Task: estimate the MS0 result for Cd3Hg2S5 (R3m) (-3% uniaxial strain along [0001], other dimensions held).
Answer: E(ε) − E(0) 7.392 meV per atom and σ_uniaxial (tensile > 0) -2.770 GPa

Task: estimate the PBEsol result for Be1 Se1 Te1 Zn1 (#156) (at 1.5 GPa) (remark: doubtful: the differences between the cells may be largely numerical noise or rounding).
Answer: minimum optical phonon frequency ω_min at the Γ point (imaginary modes negative) 56.25 cm^-1

Task: estimate the HSE06 result for Na2 Sn1 Sr1 Te4 (#121).
Answer: ΔEf -0.97 eV atom⁻¹

Task: estimate the BEEF-vdW result for Al4 Ta1 Zr1 (#216).
Answer: DOS within ~0.2 eV of EF 0.451 states/eV per atom

Task: estimate the HSE06 result for Nb1 Si2 Ta1 W2 (#42).
Answer: DOS within ~0.2 eV of EF 0.547 states/eV per atom

Q: What does SCAN give for PbCd2ZnSe4 (Pm) (remark: doubtful: it includes the strain energy of another functional's geometry)?
A: The ΔEf is -0.58 eV atom⁻¹.

Task: estimate the r2SCAN result for Cu1 Mo1 V2 (#129).
Answer: electron-phonon resistivity at 300 K 23.7 micro-ohm cm

Task: estimate the BEEF-vdW result for Ga1 O1 Y3 (#221).
Answer: ΔEf -1.43 eV atom⁻¹

Task: estimate the rVV10 result for BiSb3P4O4 (P1).
Answer: minimum optical phonon frequency ω_min at the Γ point (imaginary modes negative) 39.91 cm^-1

Q: What does MACE-MPA-0 (machine-learned potential) give for ilmenite MnIrO3 (remark: not the ground state; without LO-TO splitting)?
A: The ω_max(Γ) is 542 cm^-1.

Task: estimate the LDA result for Al2 Ti1 (#180).
Answer: average volume per atom 16.1 Å³ per atom
In the lab, Al2 Ti1 (Cmmm) shows a volume of 16.09 Å³/atom (diffraction).

Q: What does r2SCAN give for Ge1 Pb1 Si1 (#12) (on the lattice of SnGeSi)?
A: The DOS within ~0.2 eV of EF is 0.073 states/eV per atom.

Task: estimate the PBEsol result for Pd1 S2 Ta1 (#187) (on the lattice of VPdS2).
Answer: DOS within ~0.2 eV of EF 0.390 states/eV per atom, average Fermi velocity 4.451 10⁵ m/s, Drude ħω_p (rms average over x, y and z) 3.931 eV, ħω_p,ab 4.040 eV, intraband plasma frequency ωp (E ∥ c) 3.704 eV and mean ρ0 × λ over crystal directions 16.01 10⁻¹⁶ Ω m²

Task: estimate the SevenNet-0 (machine-learned potential) result for In1 Mo1 Nb6 (#200).
Answer: longitudinal sound speed in the polycrystalline material 5.085 km s⁻¹, polycrystalline transverse sound velocity 2.373 km s⁻¹ and elastic Debye temperature θD 301.0 K

Q: What does HSEsol+SOC give for Pt3In (P63/mmc)?
A: The calculated bandgap energy is 0.00 eV.
As measured, Pt3In (Cu3Au type, Pm-3m) has a band gap of 0 eV (a metal, no gap).

Q: What does OFR2 give for Au1 Sc1 Te2 (#166)?
A: The ΔEf is -0.74 eV atom⁻¹.